Task: estimate the r2SCAN+D4 result for a (0001)-oriented rhombohedral antimony selenide surface in R-3m, no. 166.
Answer: IP 5.42 eV
In the lab, Sb2Se3 (orthorhombic, Pbnm setting, Pnma) shows an ionisation energy of 5.13 eV ((100) face, XPS valence band edge and secondary electron cut-off).

Q: What does r2SCAN+rVV10 give for a (010)-oriented AsInS3 surface in Cmc2_1, no. 36?
A: The IP is 6.02 eV.

Q: What does r2SCAN+rVV10 give for the (101) surface of BaCaSi in Pnma?
A: The IP is 2.42 eV.

Task: estimate the r2SCAN+U+rVV10 result for a (001)-oriented F7HK2Ti surface in P2_1/m, no. 11.
Answer: IP 9.20 eV